{"formula": "alpha-AlNaO2", "case": "under biaxial strain of +2.4% in the (0001) plane", "xc": "HSE06@PBE", "computed E_g [eV]": 5.99}
{"formula": "H3LaO3", "sg": "P6_3, hexagonal", "case": "with the lattice vectors of YH3O3", "xc": "DFT-PBEsol", "low-frequency dielectric constant": 11.2}
{"formula": "orthorhombic tridymite (O2Si)", "sg": "C222_1, orthorhombic", "case": "uniaxial strain ∥ [010]: +1.5%", "xc": "DFT-PBEsol", "lattice parameter along the a axis [Å]": 5.008, "b-axis lattice constant [Å]": 9.003, "cell length c [Å]": 8.287, "ρ [g/cm³]": 2.136, "average nearest-neighbor distance ⟨d_NN⟩ [Å]": 1.615, "shortest Si–neighbor distance in the first coordination shell [Å]": 1.610, "experiment": "O2Si (C2221): a = 5.034, b = 8.755, c = 8.212 Å (diffraction, on the paper's own axes); unstrained O2Si (α-tridymite, C2221): density 2.26 g/cm³ (natural mineral)"}
{"formula": "Ni", "sg": "Fm-3m", "xc": "optB86b-vdW", "DOS within ~0.2 eV of E_F [states/eV per atom]": 1.662, "average v_F [10⁵ m/s]": 2.806, "spin polarization near the Fermi level [%]": -79.43, "isotropic shear modulus μ (Hill approximation) [GPa]": 96.45, "E_VRH [GPa]": 250.9, "elastic stiffness c11 [GPa]": 288.6, "experiment": "shear modulus 80 GPa, Young's modulus 210 GPa (fcc), C11 245 GPa (fcc)"}
{"formula": "trigonal Ge2Sb2Te5", "xc": "DFT (LDA)", "ΔH_f [eV atom⁻¹]": -0.10, "experiment": "formation enthalpy -96.16 kJ/mol, or -0.1107 eV/atom (layered tetradymite-like, 298 K, silver-saturated, extrapolated from 455-505 K, EMF of galvanic cells)"}
{"formula": "InS", "sg": "P6_3/mmc, hexagonal", "case": "with the lattice vectors of InSe", "xc": "PBE+D3(BJ)", "bulk modulus B_0 [GPa]": 11}
{"formula": "2H-WSe2", "sg": "P63/mmc", "xc": "GFN1-xTB (tight binding)", "isotropic shear modulus μ (Hill approximation) [GPa]": 40.08, "E_VRH [GPa]": 96.76, "elastic stiffness c11 [GPa]": 183.2, "elastic stiffness c12 [GPa]": 24.13, "elastic stiffness c13 [GPa]": 11.85, "experiment": "WSe2 (P63/mmc): Young's modulus 258.6 GPa (monolayer)"}
{"formula": "InAlB2N4", "sg": "P3m1", "xc": "PET-OMat-S (machine-learned potential)", "remark": "doubtful: it includes the strain energy of another functional's geometry", "ΔH_f [eV atom⁻¹]": -0.12}
{"formula": "GeO6Si2", "sg": "C2, monoclinic", "case": "uniaxial strain ∥ [001]: +1%", "xc": "DFT-PBE", "remark": "doubtful", "harmonic mean of the directional hole effective masses [m_0]": 3.367}
{"formula": "Pb3Sc5", "sg": "P6_3/mcm, hexagonal", "xc": "DFT-PBE", "ρ [g/cm³]": 7.137, "average nearest-neighbor distance ⟨d_NN⟩ [Å]": 2.968, "lattice parameter along the a axis [Å]": 8.567, "cell length c [Å]": 6.197, "average nearest-neighbor distance at the 11-coordinate Pb site [Å]": 3.205, "experiment": "a = 8.467, c = 6.158 Å (diffraction)"}
{"formula": "HgSr", "sg": "Pm-3m, cubic", "xc": "DFT-PBE", "V/N [Å3/atom]": 32.5, "experiment": "volume 30.16 Å³/atom (diffraction)"}
{"formula": "GaBNP", "sg": "P-6m2", "xc": "optB86b-vdW", "computed E_g [eV]": 0.88}
{"formula": "CsCdF2I", "sg": "Pmmm", "xc": "PBE+D3(BJ)", "V/N [Å3/atom]": 27.3}
{"formula": "FeNa5O4", "sg": "Pmmn, orthorhombic", "xc": "PBE+U", "V/N [Å3/atom]": 14.8, "experiment": "FeNa5O4 (Pbca): volume 13.95 Å³/atom (diffraction)"}
{"formula": "Ge4Si4Ti3Zr", "sg": "C2, monoclinic", "xc": "DFT-PBEsol", "ΔH_f [eV atom⁻¹]": -0.58}
{"formula": "FeSbSe4", "sg": "P-6m2", "xc": "rev-vdW-DF2", "DOS within ~0.2 eV of E_F [states/eV per atom]": 0.606, "spin polarization near the Fermi level [%]": -27.57, "largest single-site spin moment (m_max) [μB]": 1.937}
{"formula": "BiSbSe3", "sg": "Cc", "case": "-2% biaxial strain in the (100) plane", "xc": "WC", "remark": "doubtful: the gap is so narrow that the bands may be crossed or inverted", "computed E_g [eV]": 0.12}
{"formula": "Cu5NiTi4", "sg": "P4/mmm, tetragonal", "xc": "DFT (LDA)", "remark": "doubtful", "magnetic moment per atom [μ_B/atom]": 0.00}
{"formula": "MoNi2Sn", "sg": "Fm-3m, cubic", "case": "under biaxial strain of +1% in the (001) plane", "xc": "MACE-MPA-0 (machine-learned potential)", "V/N [Å3/atom]": 14.2}
{"formula": "SrCo3Sn4O12", "sg": "Im-3", "xc": "PBE+U", "V/N [Å3/atom]": 12.1}
{"formula": "MoNbS8W2", "sg": "P3m1, trigonal", "xc": "PBE+D3(BJ)", "lattice parameter along the a axis [Å]": 3.187, "cell length c [Å]": 24.05, "ρ [g/cm³]": 6.381, "average nearest-neighbor distance ⟨d_NN⟩ [Å]": 2.419}
{"formula": "Bi2LaO6Ti", "sg": "R3, rhombohedral", "xc": "PET-OMat-S (machine-learned potential)", "bulk modulus B_0 [GPa]": 88}
{"formula": "Mo3V", "sg": "Cmmm, orthorhombic", "xc": "DFT-PBEsol", "V/N [Å3/atom]": 14.8}
{"formula": "CdSe4Zn3", "sg": "P3m1, trigonal", "xc": "DFT-PBE", "computed minimum direct band gap [eV]": 0.777, "experiment": "CdSe4Zn3 (alloy, F-43m): band gap 2.46 eV (film, 15 K, photoluminescence)"}
{"formula": "CdO6Zn5", "sg": "Amm2, orthorhombic", "xc": "PBE+D3(BJ)", "ΔH_f [eV atom⁻¹]": -1.09}
{"formula": "AsMgPZn2", "sg": "P3m1, trigonal", "xc": "PET-MAD-S 1.6 (machine-learned potential)", "elastic stiffness c44 [GPa]": 20.62}
{"formula": "Ge2Ni3PdSi2", "sg": "Pm, monoclinic", "case": "uniaxial strain ∥ [001]: +2%", "xc": "MACE-MPA-0 (machine-learned potential)", "energy difference ΔE with respect to the unstrained lattice [meV/atom]": 1.879, "uniaxial stress (tension positive) [GPa]": 2.277}
{"formula": "Al2AsInP2", "sg": "Imm2, orthorhombic", "xc": "DFT-r2SCAN", "ΔH_f [eV atom⁻¹]": -0.60}
{"formula": "MoS2Se2W", "sg": "P-6m2, hexagonal", "case": "uniaxial strain ∥ [1-100]: +0.5%", "xc": "PBE+D3(BJ)", "V/N [Å3/atom]": 18.5}
{"formula": "ZrSn3S8", "sg": "R-3m", "case": "-3% uniaxial strain along [0001]", "xc": "GLLB-SC", "computed E_g [eV]": 1.64}
{"formula": "Al4SnO8", "sg": "C2/m", "case": "-1.5% biaxial strain in the (001) plane", "xc": "DFT-PBEsol", "harmonic mean of the directional hole effective masses [m_0]": 3.192, "energy difference ΔE with respect to the unstrained lattice [meV/atom]": 5.176, "average of the two in-plane principal stresses (tension taken as positive) [GPa]": -5.155}
{"formula": "IrO2", "sg": "Pa-3, cubic", "xc": "SevenNet-0 (machine-learned potential)", "ΔH_f [eV atom⁻¹]": -0.71, "experiment": "IrO2 (P42/mnm): formation enthalpy -241.5 kJ/mol (298 K)"}